First-principles data

formula & space group & case & method & cell volume per atom [A^3/atom] & measured \\
\hline
Lu2Mo3O12 & C2/c & - & r2SCAN & 13 & - \\
Ni4Zn3Pb & P4/nmm & - & r2SCAN & 14 & - \\
IrAlSi & Amm2 & - & r2SCAN & 14 & - \\
CdTa2O6 & P42/mnm & - & r2SCAN & 12 & - \\
tungsten technetium zinc silicide (W₉Tc₁₁Zn₃Si₃₇) & P4mm & - & r2SCAN & 13 & - \\
Lu7CmMo12O48 & P1 & - & r2SCAN & 20 & - \\
lanthanum magnesium palladium germanide (LaMgPdGe₂) & I-4m2 & - & r2SCAN & 20 & - \\
indium tantalum oxide (InTaO₂) & P6₃/mmc & - & r2SCAN+rVV10 & 14 & - \\
silver ruthenium oxide (Ag₂Ru₂O₇) & Fd-3m & - & r2SCANh & 12 & - \\
Mg₆ZnIn₅ intermetallic & P2/m & - & r2SCAN & 22 & - \\
Cs1 P2 Si3 & C2/m & - & r2SCAN+rVV10 & 24 & - \\
CaPoO3 & R3c & - & r2SCAN & 15 & - \\
In16N15 & I-43m & no spin & r2SCAN & 16 & - \\
O6 S1 U1 & P2₁/c & - & r2SCAN+rVV10 & 15 & volume 15.08 Å³/atom (diffraction) \\
C1 N4 Si2 & Aea2 & - & HSEsol & 13 & - \\
strontium magnesium ruthenium silicide (Sr₂MgRuSi₂) & P4/nmm & - & r2SCAN & 24 & - \\
zirconium gallium carbide (Zr₂GaC) & P6₃/mmc & - & r2SCAN & 17 & - \\
potassium scandium zirconium nitride (KScZr₂N₄) & R-3m & - & PBEsol & 13 & - \\
Ba1 K2 O1 Te1 & Imma & - & HSE06+D3 & 28 & - \\
zirconium carbide (ZrC) & P6₃/mmc & - & r2SCAN & 13 & ZrC (Fm-3m): volume 12.98 Å³/atom (298 K, diffraction) \\
O1 Si3 Ti5 & P6₃/mcm & - & r2SCAN & 14 & - \\
alpha-Ta₂C & - & - & r2SCAN & 14 & volume 13.77 Å³/atom (293 K, diffraction) \\
CsPt₄Al₄ intermetallic & I422 & - & r2SCAN & 20 & - \\
double perovskite Sr₂TmSbO₆ & - & - & r2SCAN & 14 & - \\
La₂Au intermetallic & Pnma & - & r2SCAN & 31 & - \\
Lu2Sn2S5 & P-3m1 & - & HSE06+D3 & 23 & - \\
TaNi₅Bi₂ intermetallic & I4/mmm & - & r2SCAN+rVV10 & 16 & - \\
Ti3Cu2Ag & P4/nmm & - & r2SCAN & 15 & - \\
Ba2LuGaSe5 & Cmc21 & - & r2SCAN & 29 & - \\
Al1 As6 Cu3 Ga7 In1 S6 & Pmm2 & - & r2SCAN & 21 & - \\
bismuth vanadium tungsten oxide (Bi₄V₂W₂O₁₇) & P1 & - & r2SCAN+U & 14 & - \\
Be1 F5 Ge3 N3 & P-31m & - & vdW-DF-cx & 14 & - \\